{"formula": "triclinic Ba4ScMo3F20", "sg": "No. 2", "xc": "r2SCAN+U", "remark": "the magnetic order is undecided", "largest atomic moment [μB]": 1.71, "magnetisation [T]": 0.06, "lead of parallel spins over the best other order [meV per magnetic atom]": -4}
{"formula": "orthorhombic RbCuCl3 (rubidium copper trichloride)", "sg": "No. 60", "xc": "r2SCAN+rVV10", "largest atomic moment [μB]": 0.58, "magnetisation [T]": 0.00, "lead of parallel spins over the best other order [meV per magnetic atom]": -4}
{"formula": "LiVCl3", "sg": "P6322", "xc": "PBE+U", "largest atomic moment [μB]": 2.45, "magnetisation [T]": 0.00, "lead of parallel spins over the best other order [meV per magnetic atom]": -105}
{"formula": "tetragonal TiVH4", "sg": "No. 141", "xc": "DFT (r2SCAN)", "largest atomic moment [μB]": 1.09, "magnetisation [T]": 0.29, "size of the spin polarisation at Fermi level [%]": 51, "lead of parallel spins over the best other order [meV per magnetic atom]": 39}
{"formula": "hexagonal Mn3Se2S", "sg": "No. 189", "xc": "r2SCAN+rVV10", "largest atomic moment [μB]": 4.25, "magnetisation [T]": 0.00, "lead of parallel spins over the best other order [meV per magnetic atom]": -205}
{"formula": "bilayer nickelate La-326", "xc": "DFT (r2SCAN)", "remark": "the magnetic order is undecided", "largest atomic moment [μB]": 0.57, "magnetisation [T]": 0.00, "size of the spin polarisation at Fermi level [%]": 0.0, "lead of parallel spins over the best other order [meV per magnetic atom]": -1}
{"formula": "Li3Fe5S8", "sg": "P1", "xc": "r2SCAN+rVV10", "largest atomic moment [μB]": 3.43, "magnetisation [T]": 0.11, "lead of parallel spins over the best other order [meV per magnetic atom]": -324}
{"formula": "hexagonal Cr2MnSb3", "sg": "No. 193", "xc": "DFT (r2SCAN)", "largest atomic moment [μB]": 3.84, "magnetisation [T]": 0.92, "size of the spin polarisation at Fermi level [%]": 59, "lead of parallel spins over the best other order [meV per magnetic atom]": 33}
{"formula": "MnPdAs", "sg": "P-62m", "xc": "r2SCAN+rVV10", "largest atomic moment [μB]": 4.09, "magnetisation [T]": 0.99, "size of the spin polarisation at Fermi level [%]": 71, "lead of parallel spins over the best other order [meV per magnetic atom]": 13}
{"formula": "trigonal MnFe3Si2", "sg": "No. 164", "xc": "DFT (r2SCAN)", "largest atomic moment [μB]": 2.75, "magnetisation [T]": 0.56, "size of the spin polarisation at Fermi level [%]": 74, "lead of parallel spins over the best other order [meV per magnetic atom]": 21}
{"formula": "orthorhombic CuNiS6", "sg": "No. 34", "xc": "r2SCAN+rVV10", "largest atomic moment [μB]": 0.58, "magnetisation [T]": 0.00, "size of the spin polarisation at Fermi level [%]": 0.0, "lead of parallel spins over the best other order [meV per magnetic atom]": -5}
{"formula": "cubic Mn3Co3Si2", "sg": "No. 229", "xc": "DFT (PBE)", "largest atomic moment [μB]": 2.31, "magnetisation [T]": 0.00, "size of the spin polarisation at Fermi level [%]": 0.0, "lead of parallel spins over the best other order [meV per magnetic atom]": -39}
{"formula": "orthorhombic LiMnF4", "sg": "No. 18", "xc": "r2SCAN+U", "remark": "the magnetic order is undecided", "largest atomic moment [μB]": 3.29, "magnetisation [T]": 0.73, "lead of parallel spins over the best other order [meV per magnetic atom]": -0.1}
{"formula": "Fe2O3", "sg": "C2/c", "xc": "r2SCAN+U+rVV10", "largest atomic moment [μB]": 3.91, "magnetisation [T]": 0.00, "lead of parallel spins over the best other order [meV per magnetic atom]": -266, "measured": "Fe2O3 (cubic spinel, Fd-3m): saturation magnetisation 0.503 T (approximate, acicular particles); Fe2O3 (α, R-3c): ordered moment 4.9 μB (for Fe)"}
{"formula": "orthorhombic K3Ni2F8", "sg": "No. 38", "xc": "r2SCAN+U", "remark": "the magnetic order is undecided", "largest atomic moment [μB]": 1.73, "magnetisation [T]": 0.00, "lead of parallel spins over the best other order [meV per magnetic atom]": -48}
{"formula": "GdCu3S3", "sg": "P-31m", "xc": "DFT (PBE)", "largest atomic moment [μB]": 6.84, "magnetisation [T]": 0.00, "lead of parallel spins over the best other order [meV per magnetic atom]": -7}
{"formula": "orthorhombic Lu2Mg3Co2", "sg": "No. 65", "xc": "DFT (r2SCAN)", "largest atomic moment [μB]": 1.42, "magnetisation [T]": 0.00, "size of the spin polarisation at Fermi level [%]": 0.0, "lead of parallel spins over the best other order [meV per magnetic atom]": -32}
{"formula": "double perovskite Sr2CrOsO6", "sg": "No. 148", "xc": "r2SCAN+rVV10", "largest atomic moment [μB]": 2.20, "magnetisation [T]": 0.00, "lead of parallel spins over the best other order [meV per magnetic atom]": -282, "measured": "ordered moment 2.03 μB (for Cr, 2 K, neutron powder diffraction), saturation moment per atom 0.022 μB (polycrystal, 4.5 K, vibrating-sample magnetometry up to 35 T)"}
{"formula": "tetragonal CoSe", "sg": "P4/nmm", "xc": "r2SCAN+rVV10", "largest atomic moment [μB]": 1.59, "magnetisation [T]": 0.00, "size of the spin polarisation at Fermi level [%]": 0.0, "lead of parallel spins over the best other order [meV per magnetic atom]": -54}
{"formula": "rhombohedral EuSc4S5", "sg": "No. 166", "xc": "DFT (r2SCAN)", "remark": "the magnetic order is undecided", "largest atomic moment [μB]": 6.76, "magnetisation [T]": 0.00, "size of the spin polarisation at Fermi level [%]": 0.0, "lead of parallel spins over the best other order [meV per magnetic atom]": -2}
{"formula": "Fe8Co2Be5Si5", "sg": "I4/m", "xc": "DFT (r2SCAN)", "largest atomic moment [μB]": 1.34, "magnetisation [T]": 0.00, "size of the spin polarisation at Fermi level [%]": 0.0}
{"formula": "tetragonal MnSn2 (manganese distannide)", "sg": "No. 140", "xc": "r2SCAN+rVV10", "largest atomic moment [μB]": 3.52, "magnetisation [T]": 0.00, "size of the spin polarisation at Fermi level [%]": 0.0, "lead of parallel spins over the best other order [meV per magnetic atom]": -87, "measured": "ordered moment 2.33 μB (for Mn)"}
{"formula": "hexagonal HfCo3Be2", "sg": "No. 191", "xc": "DFT (PBE)", "largest atomic moment [μB]": 0.48, "magnetisation [T]": 0.22, "size of the spin polarisation at Fermi level [%]": 60, "lead of parallel spins over the best other order [meV per magnetic atom]": 3}
{"formula": "trigonal Na2ZnCo2O5", "sg": "No. 147", "xc": "DFT (r2SCAN)", "remark": "the magnetic order is undecided", "largest atomic moment [μB]": 0.08, "magnetisation [T]": 0.01, "size of the spin polarisation at Fermi level [%]": 86}
{"formula": "cubic Na2ReCl6", "sg": "No. 225", "xc": "r2SCAN+rVV10", "largest atomic moment [μB]": 1.79, "magnetisation [T]": 0.00, "lead of parallel spins over the best other order [meV per magnetic atom]": -26}
{"formula": "Cu3TiO4", "sg": "Pnnm", "xc": "DFT (r2SCAN)", "largest atomic moment [μB]": 0.62, "magnetisation [T]": 0.00, "lead of parallel spins over the best other order [meV per magnetic atom]": -5}
{"formula": "monoclinic LiMnCr3S6", "sg": "No. 5", "xc": "DFT (r2SCAN)", "largest atomic moment [μB]": 4.31, "magnetisation [T]": 0.86, "lead of parallel spins over the best other order [meV per magnetic atom]": 3}
{"formula": "orthorhombic La2Co2O5", "sg": "No. 46", "xc": "hybrid DFT (HSE06)", "largest atomic moment [μB]": 2.52, "magnetisation [T]": 0.00, "lead of parallel spins over the best other order [meV per magnetic atom]": -49}
{"formula": "tetragonal Li2NpAs2", "sg": "No. 139", "xc": "DFT (PBE)", "largest atomic moment [μB]": 3.59, "magnetisation [T]": 0.00, "size of the spin polarisation at Fermi level [%]": 0.0, "lead of parallel spins over the best other order [meV per magnetic atom]": -25}
{"formula": "trigonal FeTiI4", "sg": "No. 164", "xc": "r2SCAN+U+rVV10", "largest atomic moment [μB]": 3.64, "magnetisation [T]": 0.00, "lead of parallel spins over the best other order [meV per magnetic atom]": -7}
{"formula": "MgZr5V4F30", "sg": "R-3", "xc": "r2SCAN+U", "remark": "the magnetic order is undecided", "largest atomic moment [μB]": 2.26, "magnetisation [T]": 0.00, "lead of parallel spins over the best other order [meV per magnetic atom]": -2.1}
{"formula": "K2NiO2", "sg": "I4/mmm", "xc": "DFT (r2SCAN)", "largest atomic moment [μB]": 1.29, "magnetisation [T]": 0.00, "lead of parallel spins over the best other order [meV per magnetic atom]": -8}